First-principles data

| compound | space group | system | theory | remark | result | observed |
|---|---|---|---|---|---|---|
| SnZnO2 | P4mm | - | revPBE | - | theoretical direct band gap 1.836 eV | - |
| PdCo3 | C2/m | ε_biax = -1.5% in the (001) plane | MACE-MPA-0 (machine-learned potential) | - | E_strained − E_unstrained 6.497 meV/atom; half-trace of the in-plane stress tensor (compression negative) -5.907 GPa | - |
| GeSb2S4 | I-4m2 | - | SevenNet-l3i5 (machine-learned potential) | - | average volume per atom 23.8 Å^3/atom | - |
| Ti2SnBa3O9 | Cmm2 | - | rVV10 | doubtful | directional harmonic mean hole mass ⟨1/mh*⟩⁻¹ 1.205 mₑ | - |
| Al4Ni2CoCu | Pmmm | - | PET-OMat-S (machine-learned potential) | - | lowest zone-center optical phonon frequency (negative if imaginary) 108.7 cm-1 | - |
| TaWTiC3 | P3m1 | (0001) in-plane biaxial strain of -1.5%, no out-of-plane cell relaxation | r2SCAN | - | theoretical energy gap 0.00 eV | - |
| SnSeS | - | sheet, +3% biaxial strain in its plane | LDA | - | electron affinity (EA) 5.65 eV | - |
| CrW3C2N2 | Fmm2 | +2.4% biaxial strain in the (001) plane | PBEsol | - | electronic density of states near the Fermi level (within about 0.2 eV) 0.408 states/eV per atom; half-trace of the in-plane stress tensor (compression negative) 20.15 GPa | - |
| PbInLi2 | Fm-3m | - | PBEsol | doubtful | electronic density of states near the Fermi level (within about 0.2 eV) 0.369 states/eV per atom; mean Fermi velocity ⟨vF⟩ 10.88 10⁵ m/s | - |
| GaInNAs | R3m | - | PBE | - | average volume per atom 19.8 Å^3/atom | - |
| ThCN | C2/m | (100) in-plane biaxial strain of +2%, no out-of-plane cell relaxation | PBEsol | - | lowest zone-center optical phonon frequency (negative if imaginary) 92.04 cm-1; average high-frequency dielectric constant 7.240; zero-frequency electronic refractive index (directional average) 2.691 | - |
| ordered In0.5Ga0.5Bi | P-4m2 | - | PBEsol | - | average volume per atom 34.8 Å^3/atom | - |
| β-PdBi | - | ε_biax = +0.8% in the (100) plane | PBEsol | - | lattice parameter along the a axis 8.664 angstrom; unit cell dimension b 7.254 angstrom; c 10.68 angstrom; mass density 12.49 g/cm^3; average distance from each atom to its closest neighbor 2.846 angstrom; shortest Bi nearest-neighbour distance 2.846 angstrom | PdBi (Cmc21): a = 8.707, b = 7.203, c = 10.662 Å (diffraction, on the paper's own axes); unstrained PdBi (sobolevskite, P63/mmc): density 11.88 g/cm³ (X-ray density) |
| CuAg2TeS3I | Cm | - | PBEsol | - | average volume per atom 23.6 Å^3/atom | - |
| HfSiC2 | P63mc | - | PET-MAD-S 1.6 (machine-learned potential) | - | bulk elastic modulus 161 GPa | - |
| BaNaAgSnSe4 | C2 | at 2 GPa | PBE | - | electron effective mass m* 0.22 mₑ | - |